r²SCAN+U gives TaNiLaCaO6 in Pc a theoretical least direct gap of 4.11 eV.
HSE gives KSiH3S in P21/c a theoretical least direct gap of 4.81 eV, a density of 1.38 g/cm³ and an energy above competing phases of -18 meV/atom.
r²SCAN+U gives CrAlLa2O6 in R-3 a theoretical least direct gap of 3.45 eV.
r²SCAN gives NaLiAl2Te4 in Pc a theoretical least direct gap of 2.99 eV.
r²SCAN predicts that HgBa2LiPSF2 in P2221 has a theoretical least direct gap of 1.78 eV.
HSE predicts that KLiSiB3 in R-3m has a theoretical least direct gap of 2.02 eV.
HSE gives CuSrAs in P63/mmc a theoretical least direct gap of 0.89 eV and a theoretical band gap with spin-orbit coupling of 0.47 eV.
HSE predicts that Mg6SbAsN2 in P4/mmm has a theoretical least direct gap of 1.88 eV.
r²SCANh gives molybdenum(VI) oxide in P63/m a theoretical least direct gap of 4.25 eV, a density of 3.92 g/cm³ and an energy above competing phases of 40 meV/atom. When MoO3 (molybdite, Pnma) is measured, the density is 4.72 g/cm³. When MoO3 (orthorhombic alpha-MoO3, Pnma) is measured, the smallest direct gap is 3.2 eV (nanostructure, diffuse reflectance spectroscopy).
HSE predicts that Ba7Ir2O13 in P-1 has a theoretical least direct gap of 2.12 eV.
HSE gives Cu2GeTeS2 in Imm2 a theoretical least direct gap of 1.27 eV, a theoretical band gap with spin-orbit coupling of 1.07 eV, a density of 5.10 g/cm³ and an energy above competing phases of 7 meV/atom.
HSE predicts that TaBiLi2O6 in Pc has a theoretical least direct gap of 2.66 eV and a theoretical band gap with spin-orbit coupling of 2.66 eV.
r²SCAN+U gives La7Ni8InO32 in P1 a theoretical least direct gap of 0.87 eV.
r²SCAN predicts that TiMgN2 in Fd-3m has a theoretical least direct gap of 0.37 eV.
HSE predicts that SnCa3O in R-3m has a theoretical least direct gap of 1.02 eV, a theoretical band gap with spin-orbit coupling of 0.95 eV, a density of 3.68 g/cm³ and an energy above competing phases of 13 meV/atom.
HSE gives B2AsP in Pmc21 a theoretical least direct gap of 1.76 eV and a theoretical band gap with spin-orbit coupling of 1.47 eV.
HSE predicts that Ba2PtTiO6 in Fm-3m has a theoretical least direct gap of 2.51 eV and a theoretical band gap with spin-orbit coupling of 2.42 eV.
HSE gives CrSiTeO8 in C2221 a theoretical least direct gap of 3.63 eV and a theoretical band gap with spin-orbit coupling of 3.51 eV.
HSE gives SrBe2N2 in P4/mbm a theoretical least direct gap of 1.92 eV and a theoretical band gap with spin-orbit coupling of 1.92 eV.
HSE predicts that BiSr2BaI3 in P3121 has a theoretical least direct gap of 1.69 eV, a theoretical band gap with spin-orbit coupling of 1.19 eV, a density of 4.67 g/cm³ and an energy above competing phases of 8 meV/atom.
HSE predicts that silver(II) sulfate in P21/m has a theoretical least direct gap of 1.98 eV.
HSE predicts that GaVO4 in Cmcm has a theoretical least direct gap of 4.84 eV.
HSE predicts that CdAg2SiS4 in Pc has a theoretical least direct gap of 2.63 eV and a theoretical band gap with spin-orbit coupling of 2.55 eV. In the lab, CdAg2SiS4 (Pmn21) shows a band gap of 2.56 eV (powder, diffuse reflectance).
HSE predicts that Al7As5S3 in Pmc21 has a theoretical least direct gap of 3.01 eV and a theoretical band gap with spin-orbit coupling of 2.77 eV.